Computed values

According to rev-vdW-DF2, Al4B2N3Sb3 (P3m1) has a mean atomic volume of 15.9 Å³/atom.

At the DFT (PBEsol) level, HfZrO4 (HZO) (P-4m2) shows a softest optical mode frequency at q = 0 (negative if unstable) of 98.36 cm-1 and a ⟨ε∞⟩ of 5.365.

At the DFT (PBEsol) level, LuTaO4 (lutetium tantalate) (P-4m2) (at 3 GPa) shows a mean atomic volume of 10.7 Å³/atom. When LuTaO4 (P2/c) at ambient pressure is measured, the volume is 11.92 Å³/atom (diffraction).

At the r2SCAN+rVV10 level, ZrSiC2 (P63mc) shows a direction-averaged hole mass mh (harmonic mean) of 0.906 m₀.

According to MACE-MPA-0 (machine-learned potential), Mn6IrNiN2 (P4/mmm) has a softest optical mode frequency at q = 0 (negative if unstable) of 95.22 cm-1.

According to BLYP, SnTiBa2O6 (Pmm2) has a theoretical direct gap Eg,dir of 1.845 eV.

According to GFN1-xTB (tight binding), Pt3NbS6Se2 (P2/m) has an electronic density of states near the Fermi level (within about 0.4 eV) of 0.638 states/eV per atom.

At the DFT (PBEsol) level, rhodochrosite (manganese carbonate) (R-3c) (remark: not the ground state) shows a total magnetic moment per atom of 1.00 μB per atom.

According to SevenNet-0 (machine-learned potential), AlSc2N3 (P-3m1) has a ΔHf of -1.66 eV atom⁻¹.

At the DFT (PBE) level, Sn2Pb4C3Ge3 (P3m1) shows an electronic density of states near the Fermi level (within about 0.4 eV) of 0.327 states/eV per atom.

According to WC, rhombohedral BaTiO3 (R3m) (+1.5% biaxial strain in the (0001) plane) (remark: doubtful: the result may have an error that comes from the set-up or the analysis) has a direction-averaged hole mass mh (harmonic mean) of 1.308 m₀.

According to DFT-LDA, SnSiO4 (P21/c) (remark: doubtful: it includes the strain energy of another functional's geometry) has a ΔHf of -2.48 eV atom⁻¹.

According to optB88-vdW, Zn2Cd2MgS5 (R3m) has an effective mass of electrons of 0.16 m₀.

At the DFT-LDA level, cubic germanium telluride shows a mean atomic volume of 25.0 Å³/atom. Measurements on GeTe (Fm-3m) find a volume of 26.81 Å³/atom (diffraction).

At the DFT (PBE) level, LuRh2Mn (Fm-3m) (on the lattice of MnRh2Ti) shows an electronic density of states near the Fermi level (within about 0.2 eV) of 0.425 states/eV per atom, a ⟨vF⟩ of 2.854 10⁵ m/s, a spin polarization near the Fermi level of 37.32 % and a largest atomic spin magnetic moment of 3.591 μ_B.

According to PBE+D3(BJ), Sc2Bi2Se3Te3 (Cm) (at 1.5 GPa) has a distance from selenium to the furthest atom in its first coordination sphere of 3.263 Å and a ΔV/V of -6.171 %.

At the DFT (PBEsol) level, a sheet of GeScSbTe4 shows a ΔHf of -0.45 eV atom⁻¹.

At the PBE+D3 level, SnPbI6 (R3) shows an incompressibility of 11 GPa.

According to DFT (PBEsol), MoRu (R-3m) has an electronic density of states near the Fermi level (within about 0.2 eV) of 1.045 states/eV per atom.

At the DFT (PBE) level, Ba2FeNbO6 (P4/mmm) (-0.8% biaxial strain in the (110) plane) shows a total magnetic moment per atom of 0.44 μB per atom.

According to PBE0@PBE, SnGeS4 (P2/m) has a theoretical direct gap Eg,dir of 2.425 eV.

At the PBE+D3(BJ) level, V2SSe3 (P3m1) (-1% biaxial strain in the (0001) plane) shows an a-axis lattice constant of 3.223 Å, a lattice parameter c of 12.21 Å, a calculated density of 5.610 g/cm^3, a mean nearest-neighbor separation of 2.427 Å, a d_min(V–first shell) of 2.338 Å and a distance from vanadium to the furthest atom in its first coordination sphere of 2.491 Å.

According to r2SCAN meta-GGA, Mo3WHf2N6 (P3m1) has an a-axis lattice constant of 2.913 Å, a lattice parameter c of 17.28 Å, a calculated density of 11.94 g/cm^3, a mean nearest-neighbor separation of 2.201 Å, a d_min(N–first shell) of 2.175 Å and a distance from nitrogen to the furthest atom in its first coordination sphere of 2.266 Å.

According to HSE06@PBE, cubic cesium lead chloride (+1.6% biaxial strain in the (001) plane) has a theoretical direct gap Eg,dir of 2.851 eV.

According to DFT (PBEsol), Ge3As5 (R3m) (at 1 GPa) has an electronic density of states near the Fermi level (within about 0.2 eV) of 0.335 states/eV per atom.

According to DFT (PBEsol), NbIr2FeO8 (Imm2) has a calculated density of 8.814 g/cm^3, a mean nearest-neighbor separation of 1.912 Å, an a-axis lattice constant of 6.361 Å, a lattice parameter b of 6.523 Å, a lattice parameter c of 6.004 Å and a mean Fe-site bond distance (CN = 6) of 1.876 Å.

According to DFT (PBEsol), MgO (magnesium oxide) (-1.6% biaxial strain in the (111) plane) has a mean atomic volume of 9.1 Å³/atom. Measurements on unstrained MgO (Fm-3m) find a volume of 9.34 Å³/atom (296 K, diffraction).

According to DFT (PBEsol), a sheet of GaSb3Te6 (remark: doubtful) has an electron work function of 4.99 eV.

At the DFT (PBE) level, SnGe7 (Pmm2) (+1.6% biaxial strain in the (001) plane) shows an a-axis lattice constant of 4.212 Å, a lattice parameter b of 13.86 Å, a lattice parameter c of 7.127 Å, a calculated density of 5.008 g/cm^3, a mean nearest-neighbor separation of 2.535 Å and a d_min(Sn–first shell) of 2.624 Å.

According to PET-OMat-S (machine-learned potential), CaCO3 (Pnma) has a mean atomic volume of 12.9 Å³/atom. Experimentally, it has a volume of 11.35 Å³/atom (diffraction).

According to SCAN, SnAlAu2 (P-6m2) has an electronic density of states near the Fermi level (within about 0.2 eV) of 0.262 states/eV per atom and a ⟨vF⟩ of 11.66 10⁵ m/s.

According to r2SCAN meta-GGA, HfTaV4N6 (P3m1) has an electronic density of states near the Fermi level (within about 0.4 eV) of 0.699 states/eV per atom.